First-principles data

[HSE06@PBE] 2H-CSi (P63mc, No. 186), (10-10)-plane biaxial strain: -0.75%: computed bandgap = 3.18 eV; vs experimental value: unstrained CSi (2H, P63mc): band gap 3.2 eV
[DFT-PBE] Co2CuRu (Cm, No. 8), (100)-plane biaxial strain: +1.5%: net magnetization = 0.96 μB per atom
[rev-vdW-DF2] Se3Te5W4 (P3m1, No. 156), under biaxial strain of +1.6% in the (0001) plane, other dimensions fixed: average nearest-neighbour interatomic distance = 2.658 Å, minimum first-shell coordination distance d_min of W = 2.580 Å, longest W–neighbour distance in the first coordination sphere = 2.740 Å
[DFT-PBEsol] BiVSi2S2 (P4mm) (remark: doubtful: it includes the strain energy of another functional's geometry): enthalpy of formation = -0.23 eV per atom
[DFT (LDA)] MoSSe (P63mc) (remark: without LO-TO splitting): highest-frequency Γ mode without LO–TO splitting = 447 1/cm; vs experimental value: MoSSe (Janus 2H-type monolayer, P3m1): highest zone-centre phonon 444 cm⁻¹ (monolayer, 10 K, Raman)
[Stillinger-Weber (force field)] MoSe2, atomically thin sheet, uniaxially strained in-plane by -1.2%, normal to a shortest lattice vector: frequency of the lowest Γ-point optical mode (negative values denote imaginary frequencies) = 166.6 1/cm
[MACE-MPA-0 (machine-learned potential)] IrCo2Ni (P4/mmm): volume per atom = 12.1 Å³ per atom
[PBE+U] BiFe2Na3O6 (C2/m, No. 12): net magnetization = 0.00 μB per atom